Calculated properties

CeCu2Ge2(100) (I4/mmm, No. 139), 4.2 Å thick film; PBEsol (remark: doubtful: it includes the strain energy of another functional's geometry); surface energy γ: 1.50 J m⁻²
In6SbAs2P3(10-10) (P31m, No. 157), 13.0 Å thick film; r2SCAN; mean NN distance: 2.575 Å; film thickness measured between the outermost atomic centers: 11.43 Å; minimum atomic pair distance r_min: 2.492 Å
PtHgPb4 (I422), (100) surface, 7.6 Å film; PBE; mean NN distance: 2.891 Å; film thickness measured between the outermost atomic centers: 5.405 Å; minimum atomic pair distance r_min: 2.824 Å
CdZnO2(010) (Cm, No. 8), 6.8 Å thick film; HSE06; valence band maximum below the vacuum level: 6.79 eV
In2AlGa2As5 (P1, No. 1); vdW-DF; E_form: -0.37 eV atom⁻¹
Hf2ZrSe6 (P-3m1, No. 164), neutral zirconium vacancy, relative to the pure elements, supercell of 36 atoms; PBE+D3(BJ); energy of formation: 7.09 eV
CdHg3Se2Te2 (Cmm2, No. 35), substitutional antimony on the tellurium site, 1 of 8 replaced; LDA; theoretical HOMO-LUMO gap: 0.000 eV
MoSi2-type CuZr2; EAM (force field); volume: 19.8 A^3/atom [experiment: volume = 19.33 Å³/atom (diffraction)]
SnHf3O8 (Immm), (001) surface, 3.4 Å film; PBEsol; surface energy γ: 2.17 J m⁻²
TiMoTe4 (C2/m); r2SCAN; theoretical band-gap energy: 0.00 eV
1T-HfSe2 (P-3m1, No. 164), substitutional antimony on the selenium site, 1 of 18 replaced; MACE-MPA-0+D3(BJ) (machine-learned potential); ΔE_sub: 2.29 eV
HfZrGe2O8 (I-4, No. 82), neutral antisite hafnium on the germanium sublattice (site 1 of 2), periodic cell with 24 atoms; PBE; average outward relaxation of the first-neighbor shell around the defect: 0.173 Å; maximum displacement of a host atom from its unrelaxed position: 0.178 Å
MnHfO3 (R3c), In substituting for Mn, 1 in 8; LDA; net magnetic moment of the simulation cell (spin only): 4.021 Bohr magnetons; highest spin moment of any atom: 3.803 Bohr magnetons
PtCu2(11-20) (P-3m1, No. 164), 4.0 Å thick film; PBEsol (remark: doubtful: it includes the strain energy of another functional's geometry); surface energy γ: 2.29 J m⁻²
Li2TaNbO6 (R3, No. 146), substitutional tungsten on the niobium site, 1 of 4 replaced; PBEsol; net magnetic moment of the simulation cell (spin only): 0.998 Bohr magnetons
chalcopyrite CuAlS2 (I-42d), (110) surface, 7.5 Å film; LDA; valence band maximum below the vacuum level: 5.64 eV
Au (Fm-3m), (111) surface, 16.8 Å film; LDA (VWN); N(E) within ~0.2 eV of E_F: 0.313 states/eV per atom
Hf2TiVO8 (Cm, No. 8), substitutional nitrogen on the oxygen site (next to 1 Hf, 1 Ti and 1 V), 12.5% N substitution; PBE; net magnetic moment of the simulation cell (spin only): 0.000 Bohr magnetons; highest spin moment of any atom: 0.000 Bohr magnetons
Li3PS4(100) (I-42m, No. 121), 14.0 Å thick film; r2SCAN (remark: doubtful: it includes the strain energy of another functional's geometry); surface energy γ: 0.53 J m⁻²
TiRuNiAl (P4mm, No. 99); PBE; E_form: -0.65 eV atom⁻¹
Cd2STe(11-20) (P3m1, No. 156), 6.5 Å thick film; PBE (remark: doubtful: it includes the strain energy of another functional's geometry); surface energy γ: 0.18 J m⁻²
PdAu, (110)-oriented film, roughly 10 Å in thickness, a {100} face of the cubic parent, outermost gold substituted with copper; PBEsol (remark: doubtful); work function: 4.92 eV
HgSiN2(11-20) (P3m1, No. 156), 9.4 Å thick film; PBE (remark: doubtful: the cells may differ in a second way, such as a distortion that only some of them made, so their differences needn't come from the stated change); theoretical band-gap energy: 0.77 eV
InGaAlN3(11-20) (P3m1, No. 156), 9.9 Å thick film; PBE; valence band maximum below the vacuum level: 5.30 eV
AuPS4 (I-4); PBE; unit cell dimension a: 6.575 Å; cell parameter along the c axis: 6.661 Å; density ρ: 4.109 g/cc; mean NN distance: 2.127 Å; minimum atomic pair distance r_min: 2.070 Å
Ti6InAlC2 (P4/mmm), neutral Ti vacancy (site 3 of 3), 30-atom cell, from the pure elements; r2SCAN (remark: doubtful: it includes the strain energy of another functional's geometry); energy of formation: 2.97 eV
In3PAsSb (Imm2), (010) surface, 6.5 Å film; PBE; valence band maximum below the vacuum level: 4.70 eV
3C-AlN, substitutional cadmium on the aluminum site, 1 of 27 replaced; PBE+D3; ΔE_sub: 5.95 eV
Ga5PAs2Sb2(100) (Imm2, No. 44), 4.2 Å thick film; r2SCAN; electron affinity: 3.82 eV
PbSnS2 (P21/m, No. 11), 2D slab, number of layers: 2; rev-vdW-DF2; cleaving energy: 0.45 J m⁻²
CaCo4O8 (R-3m, No. 166); PBE (remark: doubtful); N(E) within ~0.4 eV of E_F: 0.562 states/eV per atom; spin polarization near the Fermi level: -64.45 %
BaSrTi2O6 (Amm2), In substituting for Ti, 1 in 6; r2SCAN; ΔE_sub: 7.07 eV